DFT results

Li2VN2 in P42/nmc; r2SCAN meta-GGA; E_f: -0.9 eV per atom
TiTaF₇ in No. 69; r²SCAN+U+rVV10; volume per atom: 16 Å³/atom
B31 manganese phosphide; r2SCAN meta-GGA; E_f: -0.6 eV per atom; vs measured: formation enthalpy = -27 kcal/mol (298 K)
CsKSe in Pnma; r2SCAN meta-GGA; net magnetization: 0.0 μB per atom
MnScN₂ in No. 14; r2SCAN meta-GGA; ρ: 5.09 g/cm^3; E_coh: 5.57 eV per atom
Ti₆CrFe₅N₂ in No. 166; r2SCAN meta-GGA; ρ: 6.18 g/cm^3; energy above the convex hull of competing phases: 52 meV atom⁻¹; E_coh: 5.28 eV per atom; DOS at the Fermi level: 0.38 per eV per atom
Nb4MoN3 in I4mm; r2SCAN meta-GGA; volume per atom: 12 Å³/atom
AlCr₇O₁₂ in No. 146; r²SCAN+U; bulk modulus B_0: 236 GPa
MnFe2CoPt4 in P4/mmm; PBEsol with spin-orbit coupling in second variation; PBEsol magnetic anisotropy constant K: -1.19 MJ/m³; MCA energy per magnetic site at the PBEsol level: -0.207 meV; orbital magnetic moment of the most magnetic atom (PBEsol): 0.050 Bohr magnetons
ZrO2 in P42/nmc, (101) surface; r2SCAN meta-GGA; surface energy: 1.2 J m-2; vs measured: ZrO2 (tetragonal, P42/nmc): mean surface energy = 0.9 J/m² (nanostructure, surface enthalpy, nanocrystalline samples, area from XRD crystallite size, oxide melt solution calorimetry)
V₂GaSn in No. 225; r2SCAN meta-GGA; E_f: -0.1 eV per atom
Co₃In₃P₄ in No. 229; r²SCAN+rVV10; ρ: 7.19 g/cm^3; energy above the convex hull of competing phases: 224 meV atom⁻¹; E_coh: 3.87 eV per atom; DOS at the Fermi level: 0.29 per eV per atom
Ga₅Ge₂Bi in No. 6; r2SCAN meta-GGA; E_f: 0.1 eV per atom
La₂Nb₂O₇ in No. 227; r2SCAN meta-GGA; volume per atom: 14 Å³/atom
Ta₃Te in No. 63; r2SCAN meta-GGA; ρ: 11.35 g/cm^3; energy above the convex hull of competing phases: 132 meV atom⁻¹; E_coh: 6.61 eV per atom; DOS at the Fermi level: 0.84 per eV per atom
Ba₂FeCo₃As₄ in No. 8; r2SCAN meta-GGA; maximum atomic magnetic moment μ_max: 2.73 Bohr magnetons; μ_0M_s: 0.00 T; absolute spin polarisation at the Fermi level: 0.00 %
Ca₃Co₁₃C₂ in No. 191; r2SCAN meta-GGA (remark: the magnetic order is undecided); net magnetization: 1.0 μB per atom
LiPN2 in I-42d; r²SCAN+rVV10; modulus of elasticity in shear: 107 GPa; modulus of elasticity in tension: 258 GPa
MgO in I4/m; r²SCAN+rVV10; volume per atom: 13 Å³/atom; vs measured: MgO (Fm-3m): volume = 9.34 Å³/atom (300 K, diffraction)
Mn₂CoZn in No. 123; r2SCAN meta-GGA; calculated band gap: 0.0 eV
CdIn₂SnAs₄ in No. 82, (110) face; r²SCAN+rVV10; surface energy: 0.7 J m-2
BaV3(PO4)2F2 in C2; r²SCAN+U; maximum atomic magnetic moment μ_max: 2.09 Bohr magnetons; μ_0M_s: 0.00 T; energy by which FM order is favored over the best competing order: -296.6 meV per magnetic atom
ZrO(NO₂)₂ in No. 11; r²SCAN+rVV10; net magnetization: 0.0 μB per atom
Sc2TiPd4SbTe3 in P-42m; r2SCAN meta-GGA; maximum atomic magnetic moment μ_max: 0.91 Bohr magnetons; μ_0M_s: 0.00 T; absolute spin polarisation at the Fermi level: 0.00 %; energy by which FM order is favored over the best competing order: -14 meV per magnetic atom
Ti₂B in No. 140, compare: mixture; DFT (PBEsol); V_0 (PBEsol): 12.30 Å³/atom; energy of formation ΔE_f (GGA-PBEsol): -0.433 eV per atom
CaCuO₂ in No. 65; HSE06 hybrid DFT; volume per atom: 12 Å³/atom
Sr₃Sc₂O₆ in No. 63, (111) face; r2SCAN meta-GGA; IP: 4.7 eV
CaTi₂CN₂ in No. 164, (011̄3) face; r2SCAN meta-GGA; surface energy: 1.4 J m-2
IrZn2Sb in R-3m; r²SCAN+rVV10; volume per atom: 18 Å³/atom
CoPd₅Ge₃ in No. 189; r2SCAN meta-GGA; E_f: -0.4 eV per atom
Ba3Sn4Ge2 in Pnma, (011) surface; r2SCAN meta-GGA; surface energy: 0.5 J m-2
AlF₃ (aluminium fluoride) in No. 160; DD-r²SCANH; calculated band gap: 13.2 eV; vs measured: AlF3 (R-3c): band gap = 11.0 eV (approximate value)